r²SCAN predicts that a Pt-on-Ge substitution in copper germanium sulphide (space group Imm2) (on 1 of 5 sublattice sites) has a lattice parameter a of 3.765 Å, a lattice constant b of 11.05 Å, a lattice constant c of 5.259 Å, a mean dopant-site bond length (CN = 4) of 2.322 Å and an atomic volume change ΔΩ/Ω0 of -0.373 %.

r²SCAN predicts that an Al-on-Hg substitution (site 1 of 2) in BCuHg2S4 (space group I-4) (on 1 of 8 sublattice sites) has a lattice parameter a of 5.556 Å, a lattice constant c of 9.856 Å, a mean dopant-site bond length (CN = 4) of 2.317 Å and an atomic volume change ΔΩ/Ω0 of -1.089 %.

HSE06 predicts that As2BaO8Pt (space group C2/m) has a lattice parameter a of 8.227 Å, a lattice constant b of 5.419 Å and a lattice constant c of 7.912 Å.

r²SCAN predicts that a Pt-on-Pd substitution in C11b PdTi2 (5.56% Pt doping) has a lattice parameter a of 3.104 Å, a lattice constant c of 9.919 Å, a mean dopant-site bond length (CN = 8) of 2.727 Å and an atomic volume change ΔΩ/Ω0 of -0.027 %.

r²SCAN gives a Sr-on-La substitution in LaRu2Si2Y (space group P4mm) (25% Sr doping) a lattice parameter a of 4.232 Å, a lattice constant c of 6.903 Å, a mean dopant-site bond length (CN = 10) of 3.264 Å and an atomic volume change ΔΩ/Ω0 of 0.754 %.

r²SCAN gives a Mg-on-Ca substitution in CaO4Ti2 (space group Cmcm) (on 1 of 6 sublattice sites) a lattice parameter a of 3.043 Å, a lattice constant b of 9.687 Å, a lattice constant c of 10.02 Å, a mean dopant-site bond length (CN = 6) of 2.231 Å and an atomic volume change ΔΩ/Ω0 of -1.280 %.

r²SCAN gives Si substituting for Sb in CoNi2Sb (space group P4/mmm) (1 in 8) a lattice parameter a of 3.624 Å, a lattice constant c of 3.703 Å, a mean dopant-site bond length (CN = 12) of 2.496 Å and an atomic volume change ΔΩ/Ω0 of -2.032 %.

In experiments on F6Li2V (P42/mnm), a = 4.6, c = 8.966 Å (powder X-ray diffraction). r²SCAN predicts that F6Li2V (space group P42/mnm) has a lattice parameter a of 4.566 Å and a lattice constant c of 8.915 Å.

r²SCAN gives a Li-on-Ge substitution (6-fold site) in ordered Sn0.4Ge0.6S0.2Te0.8 (space group Cm) (on 1 of 9 sublattice sites) a lattice parameter a of 7.622 Å, a lattice constant b of 21.05 Å, a lattice constant c of 4.496 Å, a mean dopant-site bond length (CN = 6) of 3.101 Å and an atomic volume change ΔΩ/Ω0 of -2.263 %.

r2SCAN+D3(BJ) gives a Cu-on-Ti substitution in ordered Zr0.5Ti0.5Te2 (space group P2/m) (on 1 of 4 sublattice sites) a lattice parameter a of 6.530 Å, a lattice constant b of 3.892 Å, a lattice constant c of 6.768 Å, a mean dopant-site bond length (CN = 6) of 2.788 Å and an atomic volume change ΔΩ/Ω0 of -0.792 %.

r2SCAN+rVV10 gives a Br-on-Se substitution (site 3 of 4) in GeSb4Se7 (space group P-3m1) (on 1 of 28 sublattice sites) a lattice parameter a of 4.040 Å, a lattice constant c of 22.63 Å, a mean dopant-site bond length (CN = 3) of 3.022 Å and an atomic volume change ΔΩ/Ω0 of 1.591 %.

r²SCAN gives a Mo-on-Sn substitution in Sr2PbO4-type dicadmium stannate (on 1 of 4 sublattice sites) a lattice parameter a of 5.569 Å, a lattice constant b of 9.952 Å, a lattice constant c of 3.201 Å, a mean dopant-site bond length (CN = 6) of 2.042 Å and an atomic volume change ΔΩ/Ω0 of -0.100 %.

r²SCAN predicts that ordered Mg0.25Cd0.25Zn0.5Te (space group Pm) has a lattice parameter a of 7.367 Å, a lattice constant b of 4.452 Å, a lattice constant c of 7.683 Å and a lattice angle β of the conventional cell of 90.02 °.

r²SCAN gives zinc-blende Si0.5Ge0.5 a lattice parameter a of 5.544 Å, a density ρ of 3.926 g/cm³, an average nearest-neighbour interatomic distance of 2.401 Å and a mean nearest-neighbour (NN) distance of silicon for a coordination number of 4 of 2.401 Å.

r²SCAN predicts that ordered Hf0.5Ti0.5Ni (space group P21/m) has a lattice parameter a of 5.151 Å, a lattice constant b of 4.002 Å, a lattice constant c of 6.184 Å, a density ρ of 9.674 g/cm³, an average nearest-neighbour interatomic distance of 2.532 Å and a lattice angle β of the conventional cell of 112.2 °.

r²SCAN predicts that Cu2PSe4 (space group I-42m) has a lattice parameter a of 5.668 Å and a lattice constant c of 9.809 Å.